PBEsol gives the (010) surface of FeNiB2 (space group Pmc21, orthorhombic) (7.8 Å slab) (remark: doubtful) a density of states within about 0.2 eV of the Fermi level of 0.790 states/eV per atom.
revPBE predicts that LaIn3 (space group Pm-3m, cubic) has a density of states within about 0.2 eV of the Fermi level of 0.512 states/eV per atom.
r2SCAN predicts that the (101) surface of Ni2B (space group I4/mcm) (8.0 Å film) has a density of states within about 0.2 eV of the Fermi level of 0.585 states/eV per atom.
LDA gives ZrTe2 (space group P-3m1) a density of states within about 0.2 eV of the Fermi level of 0.343 states/eV per atom and a mean Fermi velocity of 5.332 10⁵ m/s.
revPBE predicts that Ti3Sn (space group Pm-3m) has a density of states within about 0.2 eV of the Fermi level of 1.408 states/eV per atom and a mean Fermi velocity of 1.843 10⁵ m/s.
LDA gives FeB-type hafnium monosilicide a density of states within about 0.2 eV of the Fermi level of 0.226 states/eV per atom.
PBEsol gives the (010) surface of Ta2WCN2 (space group Amm2, orthorhombic) (17.5 Å slab) a density of states within about 0.2 eV of the Fermi level of 0.263 states/eV per atom.
PBEsol gives SrCu2N2 (space group P2/m) a density of states within about 0.2 eV of the Fermi level of 0.695 states/eV per atom, a shear modulus (Hill average) of 53.20 GPa and a Young's modulus (Hill average) of 133.9 GPa.
PBEsol predicts that the (0001) surface of D019 Ni3Sn (4.2 Å slab) has a density of states within about 0.2 eV of the Fermi level of 1.424 states/eV per atom.
PBEsol predicts that In (space group Im-3m) has a density of states within about 0.2 eV of the Fermi level of 0.469 states/eV per atom and a mean Fermi velocity of 14.49 10⁵ m/s.
WC gives the (100) surface of LiAg3 (space group I4/mmm) (6.0 Å film) (remark: doubtful) a density of states within about 0.2 eV of the Fermi level of 0.376 states/eV per atom.
PBEsol gives the (001) surface of Ti2VC3 (space group Immm) (18.0 Å film) a density of states within about 0.2 eV of the Fermi level of 0.350 states/eV per atom.
PBEsol predicts that the (110) surface of SrAg2 (space group Imma, orthorhombic) (10.1 Å slab) has a density of states within about 0.2 eV of the Fermi level of 0.458 states/eV per atom.
When Co (cubic close-packed (fcc), nanocrystalline, Fm-3m) is measured, the ordered moment is 1.8 μB (film, 21.6 nm, for Co, 300 K, SQUID magnetometry). RPBE predicts that Co (space group Fm-3m) has a density of states within about 0.2 eV of the Fermi level of 1.117 states/eV per atom, a mean Fermi velocity of 3.927 10⁵ m/s, a spin polarisation near the Fermi level of -75.40 % and a largest spin moment on one atom of 1.632 μB.
LDA predicts that TaNbS2Se2 (space group C2/m, monoclinic) has a density of states within about 0.2 eV of the Fermi level of 0.523 states/eV per atom.
Experiment gives MnAs (NiAs type, P63/mmc) an ordered moment of 3.5 μB (powder, for Mn, 130 K, magnetic form factor extrapolated to zero scattering vector, neutron diffraction). rev-vdW-DF2 gives manganese monoarsenide (MnAs) (space group Pnma, orthorhombic) a density of states within about 0.2 eV of the Fermi level of 0.557 states/eV per atom, a spin polarisation near the Fermi level of -45.95 % and a largest spin moment on one atom of 1.673 μB.